1. Al2 Ga1 In3 Sb6 [No. 157], biaxially strained by +0.75% in the (0001) plane: SevenNet-0 (machine-learned potential) volume 33.5 Å³ per atom
2. Br1 Cl4 I1 Tl2 Zr1 [No. 8], biaxially strained by +4.5% in the (001) plane: r2SCAN volume 33.7 Å³ per atom
3. indium gallium zinc oxide (InGaZnO<sub>4</sub>) [No. 160]: optB88-vdW volume 12.2 Å³ per atom
4. As3 Cd2 Ge2 P1 [No. 5]: PBEsol volume 24.2 Å³ per atom
5. ordered CoSi<sub>0.5</sub>Ge<sub>1.5</sub> [No. 224]: PBEsol volume 14.0 Å³ per atom
6. Ca1 Ge2 Ir1 [No. 166]: optB86b-vdW+U volume 19.4 Å³ per atom
7. Au2 Lu1 O6 Sc1 [No. 10]: PBEsol volume 13.3 Å³ per atom
8. half-Heusler NbRuSb: LDA volume 18.6 Å³ per atom
9. H1 Hg1 I1 [No. 1]: HSE06+D3(BJ) volume 28.3 Å³ per atom
10. carborundum (SiC) [No. 44]: HSE06 volume 10.8 Å³ per atom [experimental value: SiC (R3m): volume 10.33 Å³/atom (diffraction)]
11. Al1 B1 Ga2 P4 [No. 38]: GFN1-xTB (tight binding) volume 19.6 Å³ per atom
12. Sc1 V4 W1 [No. 216]: rMS-RPBEl volume 15.2 Å³ per atom
13. Au1 Cu1 Mg1 Zn1 [No. 216]: MS2 volume 14.8 Å³ per atom
14. Ni4 W1 [No. 87]: BLYP volume 12.3 Å³ per atom [experimental value: volume 11.67 Å³/atom (diffraction)]
15. calcia (CaO), biaxially strained by -2% in the (111) plane: PBEsol volume 13.2 Å³ per atom [experimental value: unstrained CaO (Fm-3m): volume 13.97 Å³/atom (293 K, diffraction)]
16. macedonite (lead titanium oxide): PET-OMAD-S+D3(BJ) (machine-learned potential) (remark: doubtful: it relaxed to a cell whose proportions differ from the given one's by over 8%) volume 12.1 Å³ per atom [experimental value: volume 12.63 Å³/atom (diffraction)]
17. Mg1 O2 Sr1 [No. 152]: PBEsol+D3 volume 15.1 Å³ per atom
18. Al3BP3Sb [P3m1], at 4 GPa: HSE06 volume 19.3 Å³ per atom
19. C4 Nb2 Ta1 W1 [No. 8]: r2SCAN volume 11.3 Å³ per atom
20. TaRu2In [Fm-3m]: SOGGA11 volume 16.3 Å³ per atom
21. Al4 Cu1 Rh2 [No. 65]: PET-OMat-S (machine-learned potential) volume 14.8 Å³ per atom
22. Ag1 In4 La1 Mg1 [No. 123]: PET-OMAD-S (machine-learned potential) volume 24.6 Å³ per atom
23. Mg7Se2Te5 [R3m]: PET-OMAD-S (machine-learned potential) volume 31.2 Å³ per atom
24. Fe2 Ga1 Mn1 [No. 225]: SevenNet-l3i5 (machine-learned potential) (remark: not the ground state) volume 11.7 Å³ per atom
25. Ca1 Cu2 Zn2 [No. 139]: HSE12s volume 18.5 Å³ per atom
26. Ca2 Li1 O1 P1 [No. 123]: r2SCAN volume 17.3 Å³ per atom
27. rutile stannic oxide: LDA volume 11.8 Å³ per atom [experimental value: volume 11.91 Å³/atom (diffraction)]
28. ordered Hf<sub>1.5</sub>Zr<sub>0.5</sub>Si [No. 42]: r2SCAN volume 18.8 Å³ per atom
29. Pb2InO3F [P4/nmm]: SevenNet-0 (machine-learned potential) volume 16.8 Å³ per atom
30. Ge1 Li2 Pb1 S1 Se3 [No. 8]: PBEsol volume 22.5 Å³ per atom
31. Cl1 I5 In2 K1 La1 [No. 1]: PET-MAD-S 1.6 (machine-learned potential) volume 46.3 Å³ per atom
32. caesium hexafluorohafnate (Cs<sub>2</sub>HfF<sub>6</sub>) [No. 225]: LDA volume 18.7 Å³ per atom [experimental value: Cs2HfF6 (P-3m1): volume 19.65 Å³/atom (diffraction)]